SiGe5N8 (Pm) by hybrid DFT (HSE06) -> calculated maximum gap around the Fermi energy 4.099 eV, calculated ε(lowest unoccupied) − ε(highest occupied) 4.099 eV
In2GaP2As (Imm2), (010) facet, 12.2 Å film by DFT (r2SCAN) -> EA 3.77 eV
antifluorite sodium monosulfide (Fm-3m), (110) facet, 9.3 Å film by DFT-PBE -> IP 4.56 eV
trilithium hexafluoroferrate (Li3FeF6) (P-31m), O on the F site, 16.7% O by SCAN -> total spin moment per cell 4 Bohr magnetons, maximum spin magnetic moment on a single atom 3.214 Bohr magnetons
copper monoxide (CuO) (P42/mmc), (101) facet, 5.1 Å film by DFT-PBE -> density of states N(E) averaged over approximately EF ± 0.2 eV 0.680 states/eV per atom
InGaPAs (Cm), Si on the P site (next to 3 Ga and 1 In), 1 in 8 by DFT (r2SCAN) (remark: doubtful: it includes the strain energy of another functional's geometry) -> substitution energy E_sub 1.54 eV
zirconium(III) nitride (ZrN), slab cut parallel to the (10-10) plane, about 8 Å thick, with C for the outermost N by DFT-PBE -> density of states N(E) averaged over approximately EF ± 0.2 eV 0.391 states/eV per atom
HfWN2 (P-6m2) by DFT (LDA) -> E_f -1.27 eV per atom
PtSeTe (P3m1), sheet, 1 layer by PBE+D3(BJ) (remark: doubtful) -> EA 4.60 eV
YCI (C2/m), two-dimensional (2D) nanosheet, 1 layer by PBE+D3(BJ) -> density of states N(E) averaged over approximately EF ± 0.2 eV 0.284 states/eV per atom
marcasite-type ruthenium diphosphide, (100) facet, 12.8 Å film by DFT (r2SCAN) -> E_vac − EF 5.00 eV
MgZnO2 (R-3m), (11-20) facet, 6.0 Å film by DFT-PBE -> calculated bandgap energy 1.15 eV; vs experiment: MgZnO2 (alloy, P63mc): band gap = 4.5 eV (film)
In2NP (Pmc21), (110) surface, 16.6 Å film by hybrid DFT (HSE06) -> calculated bandgap energy 1.03 eV
Ir4Mn3Al (Im-3m) by DFT-PBEsol -> density of states N(E) averaged over approximately EF ± 0.4 eV 0.611 states/eV per atom, degree of spin polarisation around EF 65.53 %, maximum spin magnetic moment on a single atom 3.300 Bohr magnetons
WMo2, slab cut parallel to the (110) plane, about 9 Å thick, with Ta for the outermost Mo by DFT (LDA) -> calculated bandgap energy 0.00 eV
TaNbCN (P3m1) by DFT-PBEsol (remark: doubtful: the cell and its end members may not have kept one structure) -> E_mix (ref. TaNbN2 and TaNbC2, both P-6m2) -31.99 meV atom⁻¹
Bi2Sb2S3Te3 (Cm), Sn substituting for Bi (next to 6 S), 1 in 6 by r2SCAN0 -> calculated maximum gap around the Fermi energy 0.616 eV, calculated ε(lowest unoccupied) − ε(highest occupied) 0.000 eV
GeSi3 (R3m), (11-20) facet, 11.6 Å film, hydrogen-capped by r2SCAN+rVV10 -> calculated smallest valence-to-conduction band gap at the same k-point 1.117 eV
Si3C2Sn (Cmc21) by MACE-MPA-0 (machine-learned potential) -> modulus of rigidity (Hill average) 50.22 GPa, VRH Young's modulus 132.8 GPa, highest Γ-point phonon frequency of the simulation cell 606.7 cm-1, Hill-averaged Poisson ratio 0.322, longitudinal sound velocity vl (polycrystalline) 6.676 km/s, vt (polycrystal) 3.418 km/s
Al2NP (R3m), (11-20) facet, 3.5 Å film by rSCAN (remark: doubtful: it includes the strain energy of another functional's geometry) -> surface energy σ 0.47 J/m^2
4H-SiC (P63mc), neutral C vacancy (site 1 of 2), 32-atom cell, Si-rich by DFT-PBE -> formation energy 3.61 eV
Mg4GaBi (R-3m) by DFT-PBE (remark: doubtful: it includes the strain energy of another functional's geometry) -> E_f -0.13 eV per atom
NiCuSb2 (P-3m1), (11-20) facet, 6.1 Å film by DFT-PBEsol -> density of states N(E) averaged over approximately EF ± 0.2 eV 0.557 states/eV per atom
disodium metasilicate (Na2SiO3) (Cmc21) by DFT-PBEsol -> V/N 12.9 Å³/atom; vs experiment: volume = 12.58 Å³/atom (diffraction)
BiSbSe2Br2 (P21/m), As on the Se site (next to 3 Sb), 1 in 8 by PBE+D3(BJ) -> substitution energy E_sub 1.46 eV
In2GaAs3 (P3m1), (11-20) facet, 6.4 Å film by DFT (r2SCAN) -> EA 4.48 eV
Co2AgCu4 (C2/m) by DFT (r2SCAN) -> density of states N(E) averaged over approximately EF ± 0.2 eV 0.539 states/eV per atom, degree of spin polarisation around EF -52.48 %, maximum spin magnetic moment on a single atom 1.963 Bohr magnetons
NaLiNb2O6 (R3), neutral Li vacancy, 40-atom cell by DFT-PBEsol -> total spin moment per cell 0.969 Bohr magnetons, maximum spin magnetic moment on a single atom 0.070 Bohr magnetons
ZrCuSiAs (P4/nmm) by DFT-PBEsol -> V/N 15.7 Å³/atom
LiSi2N3 (Cmc21), (110) facet, 9.2 Å film by WC -> EA 1.80 eV
HgLiTe (Pnma), (100) facet, 15.7 Å film by PET-OMAD-S (machine-learned potential) (remark: doubtful: the cells may differ in a second way, such as a distortion that only some of them made, so their differences needn't come from the stated change) -> surface energy σ 0.29 J/m^2
Fe3MnPtNi (P4mm) by SevenNet-0 (machine-learned potential) -> E_f -0.04 eV per atom